Within MACE-MPA-0 (machine-learned potential), monoclinic Ga2 S1 Se1 Te1 (Cc) is found to have a volume of 27.5 Å³/atom.

Within PET-OMat-S (machine-learned potential), Sn$_2$ZnNi (No. 164) is found to have a volume of 19.7 Å³/atom.

AlB2-type zirconium boride was studied in MACE-MPA-0 (machine-learned potential), where its volume equals 10.4 Å³/atom. Experiment gives it a volume of 10.18 Å³/atom (diffraction).

Within PET-MAD-S 1.6 (machine-learned potential), ordered ZnS$_{0.8}$Se$_{0.2}$ (No. 160) is found to have a volume of 20.2 Å³/atom.

HfBa$_2$Si$_2$O$_8$ (No. 100) was studied in SevenNet-0 (machine-learned potential), where its volume equals 15.8 Å³/atom.

Within RPBE, Al$_2$Cd (No. 71) (remark: doubtful: it relaxed to a cell whose proportions differ from the given one's by over 8%) is found to have a volume of 19.7 Å³/atom.

Within PET-OMAD-S (machine-learned potential), zinc blende cadmium(II) telluride is found to have a volume of 34.3 Å³/atom. Experiment gives it a volume of 34.01 Å³/atom (diffraction).

Within MACE-MPA-0 (machine-learned potential), NiFe$_3$B$_4$ (No. 31) is found to have a volume of 7.8 Å³/atom.

Ge$_6$SnC (No. 8) was studied in SevenNet-l3i5 (machine-learned potential), where its volume equals 21.7 Å³/atom.

Within PET-OMat-S (machine-learned potential), MoTaCN (No. 156) is found to have a volume of 10.8 Å³/atom.

LiNbN2 (R-3m) was studied in MACE-MPA-0 (machine-learned potential), where its volume equals 10.7 Å³/atom.

TiMnSb$_2$ (No. 164) was studied in MACE-MPA-0 (machine-learned potential), where its volume equals 21.1 Å³/atom.

Within DFT-LDA, rhombohedral Cd6 Hg2 S1 Se1 Te6 (R3m) is found to have a volume of 31.3 Å³/atom.

AlGa$_2$As$_3$ (No. 44) was studied in PET-OMat-S (machine-learned potential), where its volume equals 23.7 Å³/atom.

Within AM05, rock-salt HfN (Fm-3m) is found to have a volume of 11.3 Å³/atom. Experiment gives it a volume of 11.53 Å³/atom (diffraction).

Cd$_3$MgS$_2$Se$_2$ (No. 8) was studied in DFT (PBEsol), where its volume equals 25.9 Å³/atom.

GaScB$_2$N$_4$ (No. 5) was studied in DFT (PBEsol), where its volume equals 8.5 Å³/atom.

Within r2SCAN+rVV10, Ga2S2Te (I41md) is found to have a volume of 25.3 Å³/atom.

Sc6In2GaN9 (P-31m) was studied in PET-OMat-S+D3(BJ) (machine-learned potential), where its volume equals 11.4 Å³/atom.

monoclinic Cs2H2SeSO8 (Pc) was studied in SevenNet-0 (machine-learned potential), where its volume equals 18.5 Å³/atom.

Within r2SCAN+D3(BJ), ReMoS$_4$ (No. 6) is found to have a volume of 17.7 Å³/atom.

Within PET-OMat-S (machine-learned potential), Ta$_2$KCs$_3$Cl$_{12}$ (No. 115) is found to have a volume of 32.3 Å³/atom.

Within DFT (PBEsol), TiNbSrBaO$_6$ (No. 129) is found to have a volume of 12.7 Å³/atom.

Within DFT (PBE), SiPb (No. 186) is found to have a volume of 30.9 Å³/atom.